How well do first-principles methods describe C3H8MgN2O6 (P212121)?

### Volume
| source | value | notes |
|---|---|---|
| r2SCAN+rVV10 | 9.86 Å³/atom | calculated |
| measured | 10.02 Å³/atom | 110 K, diffraction |
| measured | 10.05 Å³/atom | 200 K, diffraction |